First-principles data

* FeAl [Pm-3m]: v2-sregTM DOS near E_F (about ±0.4 eV) 1.103 states/eV per atom, spin polarisation in the vicinity of the Fermi level -69.18 %, largest on-site spin moment 0.697 μ_B [lab value: ordered moment = 0 μB (for Fe)]
* Ag6Cu(11-20) surface [R-3m, #166], 7.1 Å thin film: r2SCAN meta-GGA DOS near E_F (about ±0.2 eV) 0.284 states/eV per atom
* orthorhombic germanium(II) sulfide [Pnma, #62], sheet, 4-layer slab: PBE0@PBE theoretical bandgap 2.46 eV [lab value: GeS (Pnma): band gap = 1.6 eV (nanostructure, 60 layers, absorption edge)]
* CuAl2-type AgIn2, Ti-for-In substitution (Ti_In), site fraction 1/16: r2SCAN meta-GGA DOS near E_F (about ±0.4 eV) 0.439 states/eV per atom, spin polarisation in the vicinity of the Fermi level 11.57 %, net spin magnetic moment per cell 1.735 μ_B, largest on-site spin moment 1.506 μ_B
* In7GaSe8 [P3m1], neutral Ga interstitial, 48-atom cell, from the pure elements: r2SCAN+D3(BJ) formation energy 1.67 eV
* TaMoS4 [R3m], Bi substituting for Ta, 1 in 4: r2SCAN+D3(BJ) energy of substitution 5.58 eV
* wurtzite mercury(II) selenide: r2SCAN meta-GGA shear modulus (VRH average) 13.28 GPa, isotropic Young's modulus in the Voigt–Reuss–Hill (VRH) scheme 36.58 GPa, elastic stiffness c11 68.41 GPa, elastic stiffness c12 44.23 GPa, elastic stiffness c13 35.43 GPa, elastic stiffness c33 80.11 GPa [lab value: HgSe (F-43m): shear modulus = 14.8 GPa (isotropic average of measured elastic constants)]
* CdHgSeTe [P3m1, #156], Cl-for-Se substitution (Cl_Se) (site 1 of 3), site fraction 1/9: r2SCAN meta-GGA energy of substitution -0.17 eV
* Pt4Ni3Al2 [C2/m], neutral Al-on-Ni antisite (next to 3 Al, 3 Ni and 6 Pt), 36-atom cell, from the pure elements: DFT (PBEsol) formation energy -1.50 eV
* MgNi2Si2(100) surface [I4/mmm, #139], 11.4 Å thin film: HSE06 hybrid DFT DOS near E_F (about ±0.2 eV) 0.331 states/eV per atom
* FrCdP(100) surface [P4/nmm, #129], 15.7 Å thin film: HSEsol+SOC electron affinity χ 2.58 eV
* Sc3GaN4 [Pmmm, #47], Si-for-N substitution (Si_N) (site 4 of 5), 6.25% Si substitution: DFT (PBEsol) (remark: doubtful) net spin magnetic moment per cell 0.191 μ_B, largest on-site spin moment 0.045 μ_B
* In5P2AsSb2 [F222], Fe substituting for In (next to 4 Sb), 1 in 15: AM05 (remark: doubtful: the moment doesn't fit the electron count, so bands are partly filled on this k-mesh) theoretical energy gap between occupied and unoccupied states 0.000 eV
* Fe2Pd9Bi [P4/mmm, #123], Cu-for-Pd substitution (Cu_Pd) (site 2 of 4), site fraction 1/18: DFT (PBEsol) DOS near E_F (about ±0.4 eV) 0.849 states/eV per atom, spin polarisation in the vicinity of the Fermi level -46.28 %, net spin magnetic moment per cell 17.52 μ_B, largest on-site spin moment 3.373 μ_B
* Y5ScAl4(110) surface [P4/mmm, #123], 7.5 Å thin film: PET-MAD-S 1.6 (machine-learned potential) E_surf 1.19 J/m2
* VFe4Pt5(110) surface [P4/mmm, #123], 7.6 Å thin film: r2SCAN meta-GGA work function φ 4.84 eV